Calculated properties

SrO$_{2}$ (Immm, orthorhombic), lattice fixed to that of CaO$_{2}$ by HSE06 => calculated E$_{g}$ 4.45 eV
Ti$_{3}$TaCN$_{3}$ (P4mm, tetragonal) by PET-OMat-S (machine-learned potential) => formation energy from the elements -1.41 eV/atom
NbAlO$_{4}$ (I$\bar{4}$m2, tetragonal), (001) biaxial strain, ε = -1% by PET-OMat-S (machine-learned potential) => κ$_{l}$,avg (300 K) 11.06 W/m-K, phonon thermal conductivity κ$_{ph}$ in the plane normal to c at room temperature 12.65 W/m-K, κ$_{ph}$ ∥ c at room temperature 7.864 W/m-K, isotropic average of the lattice thermal conductivity tensor at room temperature in the absence of isotopic disorder 11.06 W/m-K; vs measured: unstrained NbAlO4 (C2/m): thermal conductivity 2 W/(m K) (polycrystal, 90.6% dense, 298 K, laser flash with DSC heat capacity)
LaBrI$_{2}$ (Cmcm, orthorhombic), (010) biaxial strain, ε = +1.5% by rVV10 => average volume per atom 38.1 Å³/atom
Nb2Al (I4/mmm) by PBEsol => average volume per atom 17.0 Å³/atom
Mg3Au2In (P4/mmm) by r2SCAN => DOS within ~0.2 eV of E$_{F}$ 0.252 states/eV per atom
LaLiO$_{2}$ (R$\bar{3}$m, rhombohedral) by WC => calculated minimum direct band gap 3.415 eV
GaLaOSe$_{2}$ (Aem2, orthorhombic) by optB86b-vdW => calculated E$_{g}$ 0.95 eV
In$_{2}$Sb (P6$_{3}$/mmc, hexagonal) by rSCAN => DOS within ~0.4 eV of E$_{F}$ 0.358 states/eV per atom
Ni$_{2}$TiCoN (P4/mmm, tetragonal) by PBEsol (remark: doubtful) => DOS within ~0.4 eV of E$_{F}$ 1.256 states/eV per atom, near-E$_{F}$ spin polarization -21.95 %, isotropic shear modulus μ (Hill approximation) 38.53 GPa, Young's modulus (Voigt–Reuss–Hill average) 109.5 GPa, c$_{11}$ 340.6 GPa, c$_{12}$ 151.5 GPa
Au$_{4}$Rb$_{6}$BrCl (I4/mmm, tetragonal) by r2SCAN+D4 => relative permittivity ε$_{r}$ (electronic contribution, averaged over directions) 4.276, direction-averaged n(0) 2.068
CaIn3 (Pm-3m) by PBEsol (remark: without LO-TO splitting) => highest Γ-point phonon frequency 184 cm-1
Al$_{3}$Ru$_{2}$ (I4/mmm, tetragonal), -1% uniaxial strain parallel to [100] by r2SCAN-L => DOS within ~0.2 eV of E$_{F}$ 0.271 states/eV per atom, strain-induced change in total energy 1.199 meV per atom, σ (uniaxial, tension positive) -2.567 GPa
hexagonal close-packed Al, -0.8% uniaxial strain parallel to [0001] by r2SCAN (remark: without LO-TO splitting) => highest Γ-point phonon frequency 348 cm-1
ZnLiRbO$_{2}$ (I$\bar{4}$m2, tetragonal) by HSE06 => calculated minimum direct band gap 4.008 eV
Al$_{4}$N$_{3}$P (P$\bar{4}$3m, cubic), P = 16 GPa by LDA => average volume per atom 11.4 Å³/atom
Bi$_{3}$AlGa$_{2}$ (Pmm2, orthorhombic) by PBEsol => Θ$_{D}$ (elastic) 181.7 K
Be$_{2}$C$_{3}$ (Pnnm, orthorhombic), +2.4% uniaxial strain parallel to [010] by r2SCAN => lattice parameter along the a axis 4.727 Å, unit-cell edge length b 5.608 Å, cell length c 3.134 Å, theoretical density 2.161 g/cm^3, mean nearest-neighbor separation 1.509 Å, shortest center-to-vertex distance in the Be coordination polyhedron 1.812 Å
GeBi$_{4}$Te$_{7}$ (P$\bar{3}$m1, trigonal), [1$\bar{1}$00]–[0001] shear strain: +3% by GFN1-xTB (tight binding) (remark: without LO-TO splitting) => highest Γ-point phonon frequency 196 cm-1
RhTa$_{5}$ (P4/mmm, tetragonal), (001) biaxial strain, ε = +2% by PET-OMat-S (machine-learned potential) (remark: without LO-TO splitting) => highest Γ-point phonon frequency 173 cm-1
Hg$_{5}$CdTe$_{6}$ (P3m1, trigonal), +1.6% uniaxial strain parallel to [0001] by Stillinger-Weber (force field) => average volume per atom 34.0 Å³/atom
AgAl (Pmmn, orthorhombic) by r2SCAN => DOS within ~0.4 eV of E$_{F}$ 0.234 states/eV per atom, Drude plasma energy ħω_p averaged over directions 6.662 eV, directionally averaged resistivity–mean free path product 13.20 10⁻¹⁶ Ω m²
SnHgAg$_{2}$S$_{2}$Se$_{2}$ (Fmm2, orthorhombic), (001) biaxial strain, ε = -1.2% by PBEsol => average volume per atom 25.4 Å³/atom
NaGaH4 (Cmcm) by HSE06 => calculated minimum direct band gap 6.217 eV